Computed values

Calculations on LaGaTe2 (P21/m) with r2SCANh yield a V/N of 29.9 Å3/atom.
With r2SCAN, we obtain for lanthanum niobium silicide (LaNbSi3) (I4mm, #107) a V/N of 19.8 Å3/atom.
With r2SCAN, we obtain for the La-Pd compound La3Pd5 (P-62m, #189) (treated as non-magnetic) a V/N of 22.5 Å3/atom.
Calculations on FeCoAl4 (P4/mmm) with r2SCAN yield a V/N of 12.7 Å3/atom.
Calculations on vanadium molybdenum oxide (V3MoO6) (R3, #146) with r2SCAN yield a V/N of 10.3 Å3/atom.
With r2SCAN, we obtain for lithium copper antimonide (Li2CuSb) (F-43m, #216) a V/N of 15.6 Å3/atom.
Calculations on the Li-Ca-Ga compound Li3CaGa2 (Cmcm, #63) with PBEsol yield a V/N of 19.1 Å3/atom.
Calculations on lithium thorium nitride (Li2ThN2) (P-3, #147) (treated as non-magnetic) with r2SCAN yield a V/N of 13.0 Å3/atom. Measurements on Li2ThN2 (P-3) find a volume of 13.11 Å³/atom (diffraction).